Computed values

DFT (PBEsol) predicts that cubic PdRhSc$_{2}$ in Fm-3m has an atomic volume of 16.8 Å³ per atom.
r2SCAN meta-GGA predicts that rhombohedral TcRe$_{4}$ in R-3m has a crystallographic density D$_{x}$ of 19.11 g/cm^3, a cohesion energy of 7.24 eV per atom and a density of states at the Fermi level of 0.866 per eV per atom.
r2SCAN+rVV10 gives monoclinic KGeClF$_{2}$ in P2$_{1}$/m a computed E$_{g}$ of 3.90 eV.
Boltzmann equation in PET-MAD, on a structure that the potential relaxed and DFT didn't predicts that orthorhombic Si$_{2}$ON$_{2}$ (disilicon dinitride oxide) in Pbcn (temperature: 300) has a relative coherence contribution to the lattice thermal conductivity at 300 K (BTE, machine-learned potential) of 1 %, a four-phonon scattering fraction for heat-carrying phonons at 300 K (BTE, MLIP) of 6 % and a Λ$_{50}$ at 300 K (phonon BTE, MLIP) of 168.8 nm.
r2SCAN+rVV10 gives cubic SnLi in Pm-3m an atomic volume of 19.8 Å³ per atom. In the lab, SnLi (P2/m) shows a volume of 20.53 Å³/atom (diffraction).
r2SCAN meta-GGA predicts that orthorhombic BiLaS$_{3}$ in Pnma has a formation energy from the elements of -1.46 eV per atom.
r2SCAN+rVV10 gives trigonal ZnAg$_{2}$TeI$_{2}$ in P3m1 a crystallographic density D$_{x}$ of 5.73 g/cm^3, a decomposition energy ΔE$_{d}$ (compound minus competing phases) of 49 meV atom⁻¹ and a cohesion energy of 2.57 eV per atom.
r2SCAN meta-GGA predicts that orthorhombic XeCl$_{2}$ (xenon(II) chloride) in Ibam has an atomic volume of 42.6 Å³ per atom.
DFT (PBEsol) predicts that tetragonal Ti$_{2}$Ge$_{2}$SbTe in P4mm has an electron-phonon resistivity at 300 K of 30.4 μΩ·cm.
r2SCAN+rVV10 predicts that orthorhombic Na$_{2}$SnO$_{2}$ (sodium stannite) in P2$_{1}$2$_{1}$2$_{1}$ has a computed E$_{P}$ at the smallest direct gap of 1.97 eV.
r2SCAN meta-GGA gives tetragonal PbLi$_{2}$SiS$_{4}$ in I-42m an atomic volume of 20.4 Å³ per atom.
HSE06 with spin-orbit coupling predicts that trigonal Sn$_{2}$Bi$_{2}$PoTe$_{4}$ in P-3m1 has an energy gap E$_{g}$ from HSE06 with spin-orbit interaction of 0.00 eV, an E$_{inv}$ (HSE06, negative for inverted bands) of -0.35 eV and a HSE06 topological band gap of 0.00 eV.
r2SCAN+rVV10 gives hexagonal NiLi$_{2}$N in P6/mmm a crystallographic density D$_{x}$ of 3.40 g/cm^3, a cohesion energy of 3.62 eV per atom and a density of states at the Fermi level of 0.311 per eV per atom.
r2SCAN meta-GGA gives B20 GaPt a crystallographic density D$_{x}$ of 14.77 g/cm^3, a decomposition energy ΔE$_{d}$ (compound minus competing phases) of 32 meV atom⁻¹, a cohesion energy of 4.94 eV per atom and a density of states at the Fermi level of 0.21 per eV per atom.
DFT (PBEsol) predicts that Mg2Ge in P63/mmc has a crystallographic density D$_{x}$ of 3.49 g/cm^3 and a density of states at the Fermi level of 0.32 per eV per atom. As measured, Mg2Ge (antifluorite, Fm-3m) has a density of 3.08 g/cm³.
r2SCAN with the coupling to phonons predicts that cubic CuPdNa$_{2}$H$_{6}$ in Fm-3m has a γ (r2SCAN) of 3.97 mJ/(mol K²).